- monoclinic Bi2SrO4 (space group C2/m, monoclinic): HSE06 calculated direct band gap 3.82 eV
- Ruddlesden–Popper Ti3La2K2O10, face: (0 0 1): r²SCAN A({001})/A_total from the Wulff construction 70 %
- monoclinic ScSbSe3 (space group C2/c, monoclinic): G0W0 from r2SCAN (with r2SCAN's spin-orbit coupling added) calculated Eg^dir (G0W0+SOC) 1.68 eV, calculated offset of the smallest direct gap above the band gap in G0W0 with SOC 0.04 eV
- orthorhombic SnBa8O6 (space group Cmcm, orthorhombic): r²SCAN density ρ 5.66 g/cm3, decomposition energy ΔEd (compound minus competing phases) 36 meV atom⁻¹, E_coh per atom 4.78 eV/atom, density of states at the Fermi level 0.20 per eV per atom
- monoclinic Sc2Te3 (space group P2/m, monoclinic), without spin polarization: r2SCAN+rVV10 average volume per atom 29.9 Å^3/atom; vs measured: Sc2Te3 (Fddd): volume = 29.41 Å³/atom (298 K, diffraction)
- monoclinic Hf4As8O27 (space group P2_1, monoclinic): r²SCAN density ρ 4.71 g/cm3, decomposition energy ΔEd (compound minus competing phases) 33 meV atom⁻¹, E_coh per atom 5.27 eV/atom
- orthorhombic Al12La11O35 (space group Amm2, orthorhombic): r²SCAN average volume per atom 11.2 Å^3/atom
- trigonal InSb4Te7 (space group P-3m1, trigonal): r2SCAN+rVV10 average volume per atom 32.2 Å^3/atom